Computed values

formula	space group	system	functional	remark	result	observed
Li2H6PtO6	P-3, no. 147	-	r²SCAN+D3(BJ)	-	atomic volume 7 Å³/atom	-
ScTiSi	P4/nmm	Ta substituting for Ti, 1 in 8	SCAN	-	mean density of states in a window of roughly ±0.4 eV centred on EF 0.776 states/eV per atom	-
Co9B2CSn3	P-3m1	-	PET-OMat-S (machine-learned potential)	-	ΔHf -0.1 eV atom⁻¹	-
Pd4Ag5Sn3	P3m1, no. 156	Sn-site Bi (Bi_Sn) (next to 6 Ag and 6 Sn), 1 in 12	r²SCAN+rVV10	doubtful	ΔE_sub 0.3 eV	-
Ca2PtAl3	R-3m, no. 166	neutral antisite Ca on the Al sublattice (Ca_Al), 24-atom cell	rev-vdW-DF2	-	mean density of states in a window of roughly ±0.4 eV centred on EF 0.479 states/eV per atom	-
Co2Ni3Si10	I4/mmm, no. 139	Si-site Sb (Sb_Si) (site 3 of 3), 5% Sb	vdW-DF2	-	mean density of states in a window of roughly ±0.4 eV centred on EF 0.302 states/eV per atom	-
Ti2Co3Al	Cmmm, no. 65	Ti-site Ta (Ta_Ti), 1 in 8	r²SCAN	-	ΔE_sub 0.6 eV	-
Ta2WMoSe8	P-6m2, no. 187	Se-site Sb (Sb_Se) (site 2 of 4), 1 in 32	r²SCAN+D3(BJ)	-	ΔE_sub 2.2 eV	-
Mg2Pb3S3Se2	R-3m, no. 166	(11-20) slab, 8.0 Å film	AM05	doubtful: it includes the strain energy of another functional's geometry	surface formation energy 0.4 J m-2	-
CrMoC	Ima2, no. 46	-	LAK	doubtful: it includes the strain energy of another functional's geometry	mixing energy relative to Cr2C and Mo2C in the I4/mcm structure 67.15 meV per atom	-
ordered MoS0.5Te1.5	-	Te-site Bi (Bi_Te) (site 2 of 3) in a sheet, 1 in 18	HSE	doubtful	E_vac − EF 5.3 eV	-
La2PTe	R3m	-	GGA-PBEsol	-	atomic volume 30 Å³/atom	-
Ga7As6Sb	Imm2	-	r²SCAN	-	lattice parameter a 4.059 Å; b-axis lattice constant 28.39 Å; cell parameter along the c axis 5.725 Å	-
V2Nb3Ta2C7	R3m, no. 160	C-site N (N_C) (site 5 of 7), 4.76% N	HLE17	-	mean density of states in a window of roughly ±0.4 eV centred on EF 0.502 states/eV per atom	-
NiBi2	Pa-3, no. 205	(110) slab, 9.2 Å film	rev-vdW-DF2	-	E_vac − EF 4.2 eV	-
Sc3GaAl4N8	Cm, no. 8	Sc-site Ti (Ti_Sc) (site 1 of 3), 1 in 6	r²SCAN	-	ΔE_sub 1.3 eV	-
TaTiNbMo5	Fmm2, no. 42	-	r²SCAN+SOC	-	mean density of states in a window of roughly ±0.4 eV centred on EF 0.730 states/eV per atom	-
PtCuPS2	Cmc21, no. 36	Pt-site Ni (Ni_Pt), 1 in 6	r²SCAN	-	lattice parameter a 3.659 Å; b-axis lattice constant 15.68 Å; cell parameter along the c axis 5.711 Å; average distance from the impurity site to the 6 nearest atoms 2.334 Å; change in average atomic volume -1.279 %	-
half-Heusler NbCoGe	-	-	MACE-MPA-0 (machine-learned potential)	-	atomic volume 16 Å³/atom	-
VMo3Ru12	Imm2, no. 44	-	GGA-PBEsol	-	bulk modulus K 322 GPa	-
cubic potassium hexafluorogermanate	-	(110) slab, 11.6 Å film	GGA-PBEsol	-	calculated band gap 6.2 eV	-
NaLiCuF6	P312	(11-20) surface, 10.1 Å film	GGA-PBEsol	doubtful: this method may have relaxed the cell to another structure than the given one	surface formation energy 0.5 J m-2	-
TlHgCl3	Pnma, no. 62	-	GGA-PBEsol	-	lattice parameter a 9.124 Å; b-axis lattice constant 4.294 Å; cell parameter along the c axis 13.89 Å; crystallographic density Dx 6.241 g/cm³; average nearest-neighbor distance 2.627 Å; shortest interatomic contact 2.392 Å	a = 9.16, b = 4.355, c = 14.04 Å (powder X-ray diffraction, on the paper's own axes)
ZrAu2Al	Fm-3m	(110) surface, 9.3 Å film	LDA	-	E_vac − EF 4.8 eV	-